Task: estimate the r²SCAN result for titanium iron antimonide (Ti5FeSb2) (I4/mcm).
Answer: magnetic moment per atom 0.31 μB/atom

Task: estimate the r²SCAN result for copper magnesium vanadium oxide (Cu4Mg2V6O21) (P1).
Answer: magnetic moment per atom 0.06 μB/atom

Task: estimate the r²SCAN result for strontium lanthanum silicide (Sr3La3Si4) (Amm2).
Answer: magnetic moment per atom 0.00 μB/atom

Task: estimate the r²SCAN result for Y4IrSi3 (Pmm2).
Answer: magnetic moment per atom 0.05 μB/atom

Q: What does r²SCAN give for FeNi7Pd2 (P2/m)?
A: The magnetic moment per atom is 0.88 μB/atom.

Task: estimate the r²SCAN result for Fe2Se3 (C2/m).
Answer: magnetic moment per atom 0.00 μB/atom

Q: What does r²SCAN give for lutetium iron phosphide (Lu2Fe12P7) (P-6)?
A: The magnetic moment per atom is 0.00 μB/atom.

Task: estimate the r2SCAN+U result for TlNiAtO6 (P312).
Answer: magnetic moment per atom 0.22 μB/atom

Q: What does r2SCAN+rVV10 give for rubidium silver europium chloride (Rb2AgEuCl6) (Fm-3m)?
A: The magnetic moment per atom is 0.60 μB/atom.

Task: estimate the r2SCAN+rVV10 result for K2UTe2Se (C2/m).
Answer: magnetic moment per atom 0.33 μB/atom

Task: estimate the r2SCAN+rVV10 result for Sr8As2P3 (Cmmm).
Answer: magnetic moment per atom 0.06 μB/atom

Task: estimate the r²SCAN result for intermetallic NiCd (Fd-3m).
Answer: magnetic moment per atom 0.23 μB/atom

Task: estimate the r2SCAN+U+rVV10 result for cesium thallium cobalt bromide (CsTlCoBr4) (P21/m).
Answer: magnetic moment per atom 0.00 μB/atom

Q: What does r²SCAN give for cesium chromium plutonium oxide (Cs2CrPu3O12) (R-3m)?
A: The magnetic moment per atom is 0.44 μB/atom.

Task: estimate the r2SCAN+rVV10 result for cobalt titanium telluride (CoTiTe2) (Cmce).
Answer: magnetic moment per atom 0.24 μB/atom

Q: What does r²SCAN give for MgNbNiIr (F-43m)?
A: The magnetic moment per atom is 0.00 μB/atom.

Q: What does r2SCAN+rVV10 give for cesium plutonium chloride (Cs3Pu2Cl8) (P-1)?
A: The magnetic moment per atom is 0.85 μB/atom.

Q: What does r²SCAN give for Eu2GaO3F (P4/nmm)?
A: The magnetic moment per atom is 2.00 μB/atom.

Q: What does r²SCAN give for rubidium thallium ruthenium oxide (Rb3TlRu2O8) (P-3m1)?
A: The magnetic moment per atom is 0.00 μB/atom.

Q: What does r²SCAN give for intermetallic Nb2Fe3Co (R-3m)?
A: The magnetic moment per atom is 1.56 μB/atom.

Task: estimate the r2SCAN+rVV10 result for C4H18Cl4CoN8O4 (P21/c).
Answer: magnetic moment per atom 0.00 μB/atom

Q: What does r2SCAN+rVV10 give for VSbSe (C2/m)?
A: The magnetic moment per atom is 0.00 μB/atom.

Task: estimate the r²SCAN result for intermetallic Ba3Sr4Ag (P4/mmm).
Answer: magnetic moment per atom 0.00 μB/atom

Task: estimate the r²SCAN result for K3Na3Nb8O15(PO4)5 (R32).
Answer: magnetic moment per atom 0.02 μB/atom

Q: What does r²SCAN give for Gd(SO4)Cl (P21/c)?
A: The magnetic moment per atom is 0.00 μB/atom.

Q: What does r2SCAN+rVV10 give for rhodium fluoride (RhF4) (Cmmm)?
A: The magnetic moment per atom is 0.00 μB/atom.

Q: What does r2SCAN+U give for lead plutonium chloride (PbPuCl6) (R-3)?
A: The magnetic moment per atom is 0.50 μB/atom.

Q: What does r²SCAN give for Yb2CdO2(SO4) (P-1)?
A: The magnetic moment per atom is 0.10 μB/atom.

Q: What does r²SCAN give for intermetallic Co2PdPt9 (P4/mmm)?
A: The magnetic moment per atom is 0.58 μB/atom.

Q: What does r2SCAN+rVV10 give for sodium chromium vanadium telluride (Na2Cr2VTe6) (C2/m)?
A: The magnetic moment per atom is 0.68 μB/atom.

Experimentally, Fe2MnGe (hexagonal DO19, P63/mmc) has a saturation moment per atom of 1.212 μB (5 K, vibrating sample magnetometry).
Task: estimate the r²SCAN result for Fe2MnGe (Fm-3m).
Answer: magnetic moment per atom 0.00 μB/atom

Q: What does r²SCAN give for intermetallic CaMnGa4 (Pmma)?
A: The magnetic moment per atom is 0.00 μB/atom.